Within DFT-r2SCAN, MoV₃O₈ [C2/m] (biaxial ε∥ = +0.75%, (001) plane) is found to have a DOS within ~0.4 eV of EF of 0.418 states/eV per atom, a spin polarisation of the electronic states near the Fermi level of 94.98 %, a max. atomic spin moment ms of 1.218 μB, a ΔE vs. the undeformed cell of 1.035 meV atom⁻¹ and an average in-plane normal stress (+ tensile, − compressive) of 2.238 GPa.
Within PBE+U, LiPd₂CrO₄ [Pmmn] is found to have a volume of 12.8 Å³ per atom.
Within rSCAN, TiNiSb [F4̄3m] is found to have a DOS within ~0.2 eV of EF of 0.935 states/eV per atom and an average Fermi velocity of 2.761 10⁵ m/s.
SiGe7 [P-43m] (-1.6% biaxial strain in the (111) plane) was studied in DFT-PBEsol, where its lattice constant a equals 5.604 angstrom, its crystallographic density Dx equals 5.063 g/cm^3, its mean distance to the closest neighbouring atom equals 2.410 angstrom, its min. Ge–1NN distance equals 2.393 angstrom, its first-shell Ge bond distance (max.) equals 2.453 angstrom and its lattice strain Δd/d0 of the (111) planes equals 0.665 %.
Within SevenNet-0 (machine-learned potential), NiPdAl₂ [P2₁/m] (remark: without LO-TO splitting) is found to have an ω_max(Γ) of 320 1/cm.
Within DFT-PBEsol, HfAg₃ [P6₃/mmc] is found to have a lowest ω_opt(Γ) (< 0 if imaginary) of 17.90 1/cm.
Within DFT-PBEsol, IrRh₂Co₃ [Cm] is found to have a min. Ir–1NN distance of 2.512 angstrom and a first-shell Ir bond distance (max.) of 2.651 angstrom.
Within MACE-MPA-0 (machine-learned potential), TiSiO₄ [F4̄3m] is found to have a lowest ω_opt(Γ) (< 0 if imaginary) of -57.98 1/cm.
Bi₄P₂Te₅Se [P3m1] was studied in DFT-PBE (remark: doubtful: it includes the strain energy of another functional's geometry), where its formation energy per atom equals -0.03 eV per atom.
Within SevenNet-l3i5 (machine-learned potential), Au₂AgSn [P6̄m2] is found to have a G_VRH of 3.71 GPa, a VRH Young's modulus of 10.98 GPa, an elastic constant C11 of 84.69 GPa, an elastic constant C12 of 84.05 GPa, an elastic constant C13 of 82.27 GPa and an elastic constant C33 of 117.3 GPa.
ZrTiO₄ [C2] was studied in SevenNet-0 (machine-learned potential), where its volume equals 26.6 Å³ per atom.
As measured, YbH2 (Pnma) has a = 5.871, b = 3.561, c = 6.763 Å (diffraction, on the paper's own axes). As measured, unstrained YbH2 (orthorhombic, Pnma) has a density of 8.09 g/cm³. Within DFT-PBEsol, orthorhombic YbH₂ (ε_[100] = -2%, uniaxial) is found to have a c-axis lattice parameter of 6.571 angstrom, a crystallographic density Dx of 9.168 g/cm^3, a mean distance to the closest neighbouring atom of 2.230 angstrom, a min. Yb–1NN distance of 2.169 angstrom, a first-shell Yb bond distance (max.) of 2.495 angstrom and an average lateral strain of 0.395 %.
AuAg2In [P3m1] was studied in PET-OMat-S (machine-learned potential) (remark: without LO-TO splitting), where its ω_max(Γ) equals 154 1/cm.
Within MACE-MPA-0 (machine-learned potential), E-phase TiNiSi (ε_[010] = -3%, uniaxial) is found to have a ΔE vs. the undeformed cell of 5.510 meV atom⁻¹ and a uniaxial normal stress (compression negative) of -4.226 GPa.
As measured, unstrained TiC (Fm-3m) has a longitudinal speed of sound of 10.12 km/s (ceramic, ultrasonic pulse-echo), a transverse speed of sound of 6.1 km/s (ceramic, 96% dense, pulse-echo ultrasonic) and a Debye temperature of 940 K (from elastic constants, per gram-atom basis, average or preferred value). rock-salt TiC [Fm3̄m] (using the TiN cell parameters) was studied in PET-MAD-S 1.6 (machine-learned potential), where its vL (polycrystal) equals 10.63 km s⁻¹, its transverse wave speed cT in a polycrystalline solid equals 6.258 km s⁻¹ and its Debye characteristic temperature from elastic data equals 973.7 K.
NbTiO4 [Pmn21] (on the lattice of NbWO4) was studied in DFT-PBE, where its DOS within ~0.4 eV of EF equals 0.245 states/eV per atom.
Within DFT-PBE, ZnSiSb2 [P4/mmm] is found to have a volume of 22.5 Å³ per atom.
Ga2Al2Sb3As [Pm] was studied in HSE06@PBE, where its calculated energy band gap equals 0.83 eV.
Ag2GaAlS4 [Aem2] was studied in optB88-vdW (remark: doubtful: it includes the strain energy of another functional's geometry), where its total-energy difference E − E(ordered I4̄) equals 61.63 meV atom⁻¹.
Cu₂GaAlSe₄ [I4̄] (ε_[100] = +3%, uniaxial) was studied in GLLB-SC, where its calculated minimum vertical band gap equals 1.601 eV.
W₂Re₂S₇Se [P3m1] was studied in PBE+D3(BJ), where its crystallographic density Dx equals 8.305 g/cm^3, its mean distance to the closest neighbouring atom equals 2.409 angstrom, its lattice constant a equals 3.151 angstrom, its c-axis lattice parameter equals 24.27 angstrom and its average W-site bond length (6 nearest neighbors) equals 2.408 angstrom.
Experimentally, unstrained ZnS (P63mc) has a volume of 19.81 Å³/atom (diffraction). Within DFT-PBE, 2H-ZnS (ε_[11̄00] = +1.5%, uniaxial) is found to have a volume of 20.3 Å³ per atom.
Within DFT-PBE, Al₂NP [P4̄m2] is found to have an elastic constant C44 of 86.48 GPa, a Poisson's ratio (Voigt–Reuss–Hill average) of 0.275, a calculated Vickers hardness (empirical relation) of 9.468 GPa, a vL (polycrystal) of 8.606 km s⁻¹, a transverse wave speed cT in a polycrystalline solid of 4.797 km s⁻¹ and a Debye characteristic temperature from elastic data of 643.7 K.
Al₂SeS [P3̄m1] was studied in DFT (LDA), where its formation energy per atom equals -0.84 eV per atom.